First-principles data

Formula & Space group & System & Functional & Result & expt. \\
\hline
β-Tm$_2$Si$_2$O$_7$ & - & at 300 K & r2SCAN meta-GGA & κ$_{lat}$ 9.0 W m-1 K-1; κ$_L$ (isotopically pure) 9.1 W m-1 K-1; phonon thermal conductivity for a grain size of 100 nm 5.3 W m-1 K-1; lattice thermal diffusivity (D$_{lat}$) 4.0 mm²/s; ρc_v 2.26 MJ/(m³ K); anharmonic phonon line width in % of frequency (heat-capacity-weighted average) 1.7 & - \\
Ca2MgN2 & P21/c & at 600 K & r2SCAN meta-GGA & a-axis lattice thermal conductivity 3.0 W m-1 K-1; lattice thermal conductivity κ$_l$ in the b direction 3.8 W m-1 K-1; LTC along the c-axis 3.9 W m-1 K-1 & - \\
AgScW$_2$O$_8$ & C2/c & at 300 K & r2SCAN meta-GGA & κ$_{lat}$ 3.5 W m-1 K-1; κ$_L$ (isotopically pure) 3.5 W m-1 K-1; phonon thermal conductivity for a grain size of 100 nm 2.8 W m-1 K-1; lattice thermal diffusivity (D$_{lat}$) 1.4 mm²/s; ρc_v 2.54 MJ/(m³ K); anharmonic phonon line width in % of frequency (heat-capacity-weighted average) 2.2 & - \\
Ca$_5$Ta$_4$O$_{15}$ & P$\bar{3}$c1 & at 600 K & r2SCAN meta-GGA & a-axis lattice thermal conductivity 2.2 W m-1 K-1; lattice thermal conductivity κ$_l$ in the b direction 2.2 W m-1 K-1; LTC along the c-axis 1.9 W m-1 K-1 & - \\
Mg$_3$V$_2$O$_8$ & R$\bar{3}$m & at 600 K & r2SCAN meta-GGA & κ$_{lat}$ 4.7 W m-1 K-1; κ$_L$ (isotopically pure) 4.7 W m-1 K-1; phonon thermal conductivity for a grain size of 100 nm 3.9 W m-1 K-1; lattice thermal diffusivity (D$_{lat}$) 1.4 mm²/s; ρc_v 3.42 MJ/(m³ K); anharmonic phonon line width in % of frequency (heat-capacity-weighted average) 3.4 & - \\
SrMgTe$_2$ & R$\bar{3}$m & at 300 K & r2SCAN+rVV10 & a-axis lattice thermal conductivity 2.0 W m-1 K-1; lattice thermal conductivity κ$_l$ in the b direction 2.0 W m-1 K-1; LTC along the c-axis 2.9 W m-1 K-1 & - \\
Mn$_2$SiSe$_4$ olivine & - & at 300 K & r2SCAN meta-GGA & κ$_{lat}$ 1.8 W m-1 K-1; κ$_L$ (isotopically pure) 1.8 W m-1 K-1; phonon thermal conductivity for a grain size of 100 nm 1.4 W m-1 K-1; lattice thermal diffusivity (D$_{lat}$) 1.1 mm²/s; ρc_v 1.68 MJ/(m³ K); anharmonic phonon line width in % of frequency (heat-capacity-weighted average) 2.6 & - \\
MnPSe$_3$ & C2/m & at 300 K & r2SCAN+rVV10 & κ$_{lat}$ 3.6 W m-1 K-1; κ$_L$ (isotopically pure) 3.6 W m-1 K-1; phonon thermal conductivity for a grain size of 100 nm 2.3 W m-1 K-1; lattice thermal diffusivity (D$_{lat}$) 2.2 mm²/s; ρc_v 1.61 MJ/(m³ K); anharmonic phonon line width in % of frequency (heat-capacity-weighted average) 1.6 & MnPSe3 (R-3): thermal conductivity 7 W/(m K) (single crystal, in the basal plane, 295 K, steady-state heater and two thermocouples) \\
Cd$_4$OF$_6$ & P4$_2$/nmc & at 300 K & r2SCAN meta-GGA & a-axis lattice thermal conductivity 3.2 W m-1 K-1; lattice thermal conductivity κ$_l$ in the b direction 3.2 W m-1 K-1; LTC along the c-axis 3.1 W m-1 K-1 & - \\
Sr$_2$FePtO$_6$ & P2$_1$/c & at 600 K & r2SCAN+U & κ$_{lat}$ 1.5 W m-1 K-1; κ$_L$ (isotopically pure) 1.5 W m-1 K-1; phonon thermal conductivity for a grain size of 100 nm 1.4 W m-1 K-1; lattice thermal diffusivity (D$_{lat}$) 0.48 mm²/s; ρc_v 3.21 MJ/(m³ K); anharmonic phonon line width in % of frequency (heat-capacity-weighted average) 7.7 & - \\
ZrP$_2$Se$_6$ & R3 & at 600 K & r2SCAN+rVV10 & κ$_{lat}$ 1.1 W m-1 K-1; κ$_L$ (isotopically pure) 1.1 W m-1 K-1; phonon thermal conductivity for a grain size of 100 nm 0.85 W m-1 K-1; lattice thermal diffusivity (D$_{lat}$) 0.71 mm²/s; ρc_v 1.49 MJ/(m³ K); anharmonic phonon line width in % of frequency (heat-capacity-weighted average) 3.5 & - \\
MoBr$_3$ & P6$_3$/mcm & at 300 K & r2SCAN+U+rVV10 & a-axis lattice thermal conductivity 0.56 W m-1 K-1; lattice thermal conductivity κ$_l$ in the b direction 0.56 W m-1 K-1; LTC along the c-axis 11 W m-1 K-1 & - \\
SbAsP$_2$ & Cm & at 300 K & r2SCAN+rVV10 & κ$_{lat}$ 10 W m-1 K-1; κ$_L$ (isotopically pure) 10 W m-1 K-1; phonon thermal conductivity for a grain size of 100 nm 6.0 W m-1 K-1; lattice thermal diffusivity (D$_{lat}$) 6.4 mm²/s; ρc_v 1.61 MJ/(m³ K); anharmonic phonon line width in % of frequency (heat-capacity-weighted average) 0.66 & - \\
BeSe & P4$_2$/mnm & at 300 K & r2SCAN meta-GGA & a-axis lattice thermal conductivity 32 W m-1 K-1; lattice thermal conductivity κ$_l$ in the b direction 32 W m-1 K-1; LTC along the c-axis 55 W m-1 K-1 & - \\
Ba3ZnNb2O9 & P-3m1 & at 600 K & r2SCAN meta-GGA & κ$_{lat}$ 2.2 W m-1 K-1; κ$_L$ (isotopically pure) 2.2 W m-1 K-1; phonon thermal conductivity for a grain size of 100 nm 2.0 W m-1 K-1; lattice thermal diffusivity (D$_{lat}$) 0.79 mm²/s; ρc_v 2.85 MJ/(m³ K); anharmonic phonon line width in % of frequency (heat-capacity-weighted average) 5.7 & - \\
ZnBeS$_2$ & P3m1 & at 300 K & r2SCAN meta-GGA & a-axis lattice thermal conductivity 29 W m-1 K-1; lattice thermal conductivity κ$_l$ in the b direction 29 W m-1 K-1; LTC along the c-axis 23 W m-1 K-1 & - \\